Calculated properties

Task: estimate the PBE0@PBE result for BaSrHfZrO6 [Pmmm] (+2.25% shear strain between [001] and [010]) (remark: doubtful: the cells may differ in a second way, such as a distortion that only some of them made, so their differences needn't come from the stated change).
Answer: calculated E_gap 5.95 eV

Task: estimate the DFT-PBEsol result for ZnHg2BeTe4 [Pmm2, orthorhombic].
Answer: calculated density 6.944 g/cm^3, average nearest-neighbour interatomic distance 2.588 Å, lattice parameter a 4.339 Å, b-axis length 8.677 Å, c-axis length 6.263 Å and mean Be-site bond distance (CN = 4) 2.479 Å

Task: estimate the DFT-PBEsol result for AlGa5N6 [P3m1, trigonal].
Answer: V/N 11.2 Å³/atom

Task: estimate the AM05 result for In5Sc3N8 [Cmm2] (remark: doubtful: it includes the strain energy of another functional's geometry).
Answer: enthalpy of formation -0.57 eV per atom

Measurements on Co (Fm-3m) find a C12 of 160 GPa (298 K), a C44 of 92 GPa (298 K) and a Poisson's ratio of 0.337 (β (fcc), 298 K). Measurements on Co (P63/mmc) find a longitudinal speed of sound of 5.73 km/s (polycrystal) and a transverse speed of sound of 3000 m/s, or 3 km/s. Measurements on Co (cubic close-packed (fcc), nanocrystalline, Fm-3m) find an ordered moment of 1.8 μB (film, 21.6 nm, for Co, 300 K, SQUID magnetometry).
Q: What does PW91 give for fcc Co?
A: The elastic constant C12 is 181.2 GPa, the elastic constant C44 is 141.7 GPa, the maximum atom-resolved spin moment is 1.648 μB, the Poisson's ratio (Voigt–Reuss–Hill average) is 0.304, the isotropic aggregate VP is 6.257 km s⁻¹ and the aggregate shear-wave velocity VS is 3.320 km s⁻¹.

Q: What does DFT-PBEsol give for TaAlO4 [I41md, tetragonal]?
A: The lowest zone-center optical phonon frequency (negative if imaginary) is 98.23 cm⁻¹, the relative permittivity εr (electronic contribution, averaged over directions) is 4.745, the orientationally averaged refractive index in the long-wavelength limit is 2.178 and the birefringence Δn (ne − no) is 0.027.

Task: estimate the DFT-PBE result for LuLaK2S4 [C2/m, monoclinic].
Answer: calculated density 3.966 g/cm^3, average nearest-neighbour interatomic distance 2.867 Å, lattice parameter a 14.91 Å, b-axis length 4.128 Å, c-axis length 7.170 Å and conventional-cell β 99.29 °

Measurements on unstrained InLiO2 (tetragonal, I41/amd) find a band gap of 4.0 eV (powder, UV-vis diffuse reflectance).
Task: estimate the HSE06@PBE result for InLiO2 [R-3m, rhombohedral] (+0.75% uniaxial deformation along [0001]).
Answer: calculated E_gap 3.88 eV

Q: What does DFT-PBEsol give for NiPtFe2 [Pmmm, orthorhombic]?
A: The DOS near EF (about ±0.2 eV) is 0.631 states/eV per atom, the ⟨vF⟩ is 4.089 10⁵ m/s, the spin polarisation near the Fermi level is -41.43 % and the maximum atom-resolved spin moment is 2.688 μB.

Q: What does GW (G0W0 from PBE) give for GeSiO4 [Cmmm, orthorhombic] (under biaxial strain of -1% in the (100) plane)?
A: The calculated minimum direct band gap is 5.884 eV.

As measured, InP (F-43m) has a highest zone-centre phonon of 302 cm⁻¹ (zinc blende, confocal micro-Raman).
Task: estimate the PBEsol+D3(BJ) result for cubic InP [F-43m, cubic] (remark: without LO-TO splitting).
Answer: highest optical phonon frequency at Γ 309 cm⁻¹

Q: What does DFT-PBE give for Ruddlesden-Popper Sr2SnO4 [I4/mmm] (-2.4% biaxial strain in the (100) plane)?
A: The V/N is 15.2 Å³/atom.

Q: What does DFT (r2SCAN) give for Y3ScO6 [P3m1]?
A: The V/N is 12.9 Å³/atom.

Q: What does DFT-PBE give for Y2Si3N4O3 [P-421m]?
A: The enthalpy of formation is -2.10 eV per atom.

Q: What does PBE+D3(BJ) give for In2Al2As3P [Fmm2]?
A: The calculated E_gap is 0.89 eV.

Task: estimate the HSE06@PBE result for SnHf2SiO8 [I-4m2, tetragonal] (under biaxial strain of -3% in the (110) plane).
Answer: calculated minimum direct band gap 5.658 eV

Task: estimate the WC result for W6Ta [I4/mmm, tetragonal] (under biaxial strain of -1.5% in the (001) plane) (remark: doubtful).
Answer: DOS near EF (about ±0.2 eV) 0.349 states/eV per atom

Q: What does DFT-PBE give for GaInY3N5 [R3m, rhombohedral]?
A: The conduction-band effective mass is 0.43 m_e.

In experiments on Fe (Im-3m), the volume is 11.64 Å³/atom (10 K, diffraction).
Task: estimate the DFT (LDA) result for Fe [I4/mmm, tetragonal] (remark: doubtful).
Answer: V/N 9.6 Å³/atom

Q: What does hybrid DFT (HSE06) give for Hf2SrCaO6 [P4/mmm, tetragonal] (at p = 12 GPa)?
A: The calculated minimum direct band gap is 5.730 eV.

Task: estimate the DFT (r2SCAN) result for LaLuAl2O6 [I-42m] (+2% biaxial strain in the (001) plane) (remark: doubtful).
Answer: hole effective mass (harmonic mean over directions) 1.323 m_e

Task: estimate the SCAN result for Zn3MgS4 [Amm2, orthorhombic] (remark: doubtful: it includes the strain energy of another functional's geometry).
Answer: enthalpy of formation -1.14 eV per atom

Task: estimate the PBE+D3(BJ) result for 1T-HfSe2 [P-3m1, trigonal].
Answer: elastic constant C33 46.33 GPa, elastic constant C44 14.32 GPa and Poisson's ratio (Voigt–Reuss–Hill average) 0.204

Q: What does WC give for rock-salt HfC [Fm-3m, cubic] (under biaxial strain of -1% in the (110) plane)?
A: The DOS near EF (about ±0.2 eV) is 0.144 states/eV per atom.